First-principles data

[optB86b-vdW] BiO(IO3) [Pca21]: a = 5.643 Å, b = 11.053 Å, c = 5.721 Å; vs experimental value: a = 5.658, b = 11.039, c = 5.748 Å (296 K, diffraction, on the paper's own axes)
[optB88-vdW] monoclinic lanthanum vanadate (remark: without LO-TO splitting): ω_max(Γ) = 873 cm⁻¹; vs experimental value: highest zone-centre phonon 882 cm⁻¹ (single crystal, polarized Raman)
[vdW-DF2] C12A7 (Ca12Al14O33) [I-4] (remark: without LO-TO splitting): ω_max(Γ) = 881 cm⁻¹
[PBE] neodymium scandate (NdScO3) [Pnma]: orientation-averaged shear modulus G = 80.7 GPa, polycrystalline elastic modulus E = 207 GPa, aggregate Poisson's ratio = 0.282, stiffness matrix element C11 = 269 GPa, stiffness matrix element C12 = 107 GPa, stiffness matrix element C13 = 117 GPa